Calculated properties

compound & symmetry & experiment & functional & result \\
\hline
PbZrCl$_2$ & P$\bar{3}$m1, no. 164 & - & r²SCAN+rVV10 & net moment 0.00 μB/atom \\
Fe3Si & Pm-3m & Fe3Si (DO3 ordered, Fm-3m): ordered moment = 1.35 μB (for Fe, polarized neutron diffraction); Fe3Si (Fm-3m): saturation magnetisation = 1.24 T & GGA-PBE & largest atomic moment 2.13 μB; magnetisation 1.59 T; size of the spin polarisation at Fermi level 71 %; lead of parallel spins over the best other order 32 meV per magnetic atom \\
Sc$_2$HfZrSb$_2$ & P$\bar{4}$m2, no. 115 & - & r²SCAN & phonon-limited resistivity at 300 K along the best direction in r2SCAN 38.53 μΩ cm; ratio of the highest to the lowest resistivity by direction in r2SCAN 3.48; phonon-limited resistivity at 77 K by Ziman's formula in r2SCAN 8.34 μΩ cm; rise of the phonon-limited resistivity with temperature at 300 K in r2SCAN 0.358 % per K; Drude lifetime of the electrons at 300 K in r2SCAN 9.3 fs; plasma energy in r2SCAN 3.22 eV \\
AuCu3-type LaBi$_3$ & - & - & r²SCAN+rVV10 & volume 30.8 Å³/atom \\